First-principles data

* tetragonal Mg2NiCu (space group P4/mmm): r2SCAN meta-GGA Mg–Ni nearest-neighbor distance 2.63 angstrom, Mg–Cu nearest-neighbor distance 2.69 angstrom
* trigonal ZrNb3V8 (space group P3m1): r2SCAN meta-GGA plasma frequency 2.57 eV, RMS Fermi velocity 1.71 ×10⁵ m/s, ρ0λ product 14.1 ×10⁻¹⁶ Ω m², ħω_p,min 2.52 eV, maximum Drude plasma frequency 2.59 eV, product of resistivity and electron mean free path along the most favourable axis 13.5 ×10⁻¹⁶ Ω m²
* monoclinic FrTlMnCl4 (space group P21/m): r2SCAN+U+rVV10 shifted to the HSE06 gap refractive index at 589 nm for light polarized along b 1.83, 589 nm refractive index along an indicatrix axis inclined at 44° to a 1.86, principal refractive index at 589 nm (axis inclined 20° to c) 1.88
* monoclinic Sr3AsN (space group P21/m): r2SCAN+rVV10 conduction-band effective mass 0.27 mₑ
* orthorhombic YAgGa (space group Imm2): r2SCAN meta-GGA real relative permittivity (n² − k²) at 633 nm -4.3, ε2 at 633 nm 16
* Ba2La4As3N2 (space group I4/mmm): r2SCAN+rVV10 La–N nearest-neighbor distance 2.48 angstrom, Ba–N nearest-neighbor distance 2.66 angstrom, La–As nearest-neighbor distance 3.20 angstrom
* tetragonal Ba2Au2In (space group P4/mbm): r2SCAN meta-GGA per-atom electron population of the occupied Ba(5p) states 6.0, EF-referenced center of mass of the occupied Ba 5p partial DOS -13.94 eV, per-atom electron population of the occupied Au(5d) states 9.8, EF-referenced center of mass of the occupied Au 5d partial DOS -4.54 eV, per-atom electron population of the occupied In(5s) states 1.7, EF-referenced center of mass of the occupied In 5s partial DOS -4.95 eV
* orthorhombic HfPt2Ga2 (space group Pmmn): r2SCAN meta-GGA interband ε2 at 3 eV 11, interband ε2 at 5 eV 9.9
* Y4NiIr3 (space group Pmmm): r2SCAN meta-GGA density of states at the Fermi energy 0.42 per eV per atom
* monoclinic La3Pt4Cu2 (space group C2/m): r2SCAN meta-GGA optical absorption per unit volume of a small spherical particle in water between 400 and 700 nm 12 μm²/μm³, optical absorption per unit volume of a small spherical particle in water between 700 and 1350 nm 7.1 μm²/μm³
* CoRh2 (space group Cm): r2SCAN meta-GGA 44 component of the elastic stiffness tensor in Voigt notation 105 GPa, 55 component of the elastic stiffness tensor in Voigt notation 115 GPa, 66 component of the elastic stiffness tensor in Voigt notation 103 GPa, 15 component of the elastic stiffness tensor in Voigt notation -23.8 GPa, 25 component of the elastic stiffness tensor in Voigt notation 8.7 GPa, 35 component of the elastic stiffness tensor in Voigt notation 10.0 GPa
* Th2RuPt3Si4 (space group P-4m2): r2SCAN meta-GGA density of states at the Fermi energy 0.29 per eV per atom
* hexagonal CaRuGe3 (space group P63/mmc): r2SCAN meta-GGA shear modulus μ 43.9 GPa, Young's modulus 116 GPa, negative ratio of transverse to axial strain 0.32, mass per unit volume 6.43 g/cm3, inverse volume compressibility 106 GPa, AU 1.1
* LiLa2Al3 (space group R-3m): r2SCAN meta-GGA per-atom electron population of the occupied La(5d) states 2.4, EF-referenced center of mass of the occupied La 5d partial DOS -1.70 eV, per-atom electron population of the occupied La(4f) states 0.1, EF-referenced center of mass of the occupied La 4f partial DOS -1.08 eV, per-atom electron population of the occupied Al(3p) states 2.2, EF-referenced center of mass of the occupied Al 3p partial DOS -2.13 eV
* monoclinic RbCuCrF6 (space group C2): r2SCAN+U shifted to the HSE06 gap refractive index at 589 nm for light polarized almost perpendicular to the bc plane 1.46, refractive index at 589 nm for light polarized along b 1.48, principal refractive index at 589 nm (axis inclined 8° to c) 1.52
* cubic Zr3Zn3N (space group Fd-3m): r2SCAN meta-GGA per-atom electron population of the occupied Zr(4d) states 3.1, EF-referenced center of mass of the occupied Zr 4d partial DOS -2.10 eV, per-atom electron population of the occupied Zn(3d) states 9.9, EF-referenced center of mass of the occupied Zn 3d partial DOS -7.31 eV, per-atom electron population of the occupied N(2p) states 4.1, EF-referenced center of mass of the occupied N 2p partial DOS -4.86 eV
* orthorhombic Eu2SnO4 (space group Pbam), tin-119 Mössbauer spectra: r2SCAN meta-GGA δ(Sn) relative to CaSnO3 or SnO2 0.58 mm/s, quadrupolar splitting for Sn 1.15 mm/s, electric field gradient Vzz at Sn -12.4 ×10²¹ V/m², EFG asymmetry (Sn) 0.87
* tetragonal BaCaRhIn2 (space group P4/mmm): r2SCAN meta-GGA (remark: metallic, and in good metals electrons carry most of the heat) ratio of bulk modulus to shear modulus 2.07, speed of longitudinal sound waves 3.82 km/s, transverse speed of sound 2.07 km/s, Debye velocity 2.31 km/s, θ_Debye 223 K, κph,min 0.46 W m⁻¹ K⁻¹
* monoclinic PtSbTe4 (space group P2/m): r2SCAN+rVV10 CIE L* 84, CIELAB a* -2, CIELAB b* 3, CIELAB chroma C* 4
* monoclinic Ba2Pd6Sb (space group C2/m): r2SCAN meta-GGA R at λ = 450 nm 42 %, R at λ = 550 nm 46 %, R at λ = 633 nm 47 %, R at λ = 650 nm 47 %
* hexagonal Sr3PdIn3Sn2 (space group P-62m): r2SCAN meta-GGA Bader volume averaged over Sr sites 20.2 Å^3, Bader volume averaged over Pd sites 27.5 Å^3, Bader volume averaged over In sites 28.6 Å^3, Bader volume averaged over Sn sites 39.2 Å^3
* orthorhombic Ti2Zn3In3 (space group Pmmm): r2SCAN meta-GGA PDOS(EF) of titanium 3d orbitals per eV per atom of Ti 0.99, PDOS(EF) of zinc 3d orbitals per eV per atom of Zn 0.008, PDOS(EF) of indium 5s orbitals per eV per atom of In 0.009, PDOS(EF) of indium 5p orbitals per eV per atom of In 0.12
* tetragonal HfZrMoRh (space group P4mm): r2SCAN meta-GGA bulk modulus 174 GPa
* TiAg2 (space group P4/nmm): r2SCAN meta-GGA shortest Ti–Ti bond length 2.79 angstrom, shortest Ag–Ag bond length 2.87 angstrom
* rhombohedral Mg3Fe3O8 (space group R-3m): r2SCAN+U solar absorptance of an opaque sample 83 %, daylight transmission at 10 nm thickness 89 %, energy width ΔE of the hyperbolic window 0.24 eV, average imaginary part of the interband relative permittivity (800–2500 nm) 2.2
* monoclinic In2GaBi (space group P21/m): r2SCAN+rVV10 CIE L* 93, CIELAB a* 0.00, CIELAB b* 0.00, CIELAB chroma C* 0.00
* tetragonal Co2ZnGa (space group I4/mmm): r2SCAN meta-GGA ⟨q_Bader⟩(Co) -0.20 e, ⟨q_Bader⟩(Zn) 0.20 e, ⟨q_Bader⟩(Ga) 0.21 e
* tetragonal Ca2Zn5Si3 (space group P4mm): r2SCAN meta-GGA unscreened Drude ħω_p 4.33 eV, lowest principal unscreened plasma frequency 2.18 eV, lowest plasmon energy ħω_pl 13.96 eV, solar absorptance of an opaque sample 47 %, daylight transmission at 10 nm thickness 25 %, energy width ΔE of the hyperbolic window 0.51 eV
* monoclinic K3Ta2AsSe11 (space group Cc): r2SCAN+rVV10 shortest Se–Se bond length 2.35 angstrom, Ta–Se nearest-neighbor distance 2.35 angstrom, As–Se nearest-neighbor distance 2.39 angstrom, K–Se nearest-neighbor distance 3.26 angstrom
* monoclinic CsAl3S5 (space group P21/c): r2SCAN+rVV10 per-atom electron population of the occupied Cs(5p) states 6.0, mean energy of the filled cesium 5p states measured from the valence band edge -7.06 eV, per-atom electron population of the occupied Al(3p) states 1.6, per-atom electron population of the occupied S(3p) states 4.8, mean energy of the filled sulfur 3p states measured from the valence band edge -2.01 eV
* galaxite (MnAl2O4): r2SCAN+U 11 component of the elastic stiffness tensor in Voigt notation 273 GPa, 12 component of the elastic stiffness tensor in Voigt notation 162 GPa, 44 component of the elastic stiffness tensor in Voigt notation 112 GPa [measured: C11 = 271.3 GPa (single crystal, Brillouin scattering), C12 = 164.8 GPa (single crystal, Brillouin scattering), C44 = 124.9 GPa (single crystal, Brillouin scattering)]
* LiGeSbSe3 (space group P3m1): r2SCAN shifted to the HSE06 gap n(E ⊥ c) at 589 nm 5.62, refractive index nc at 589 nm 4.95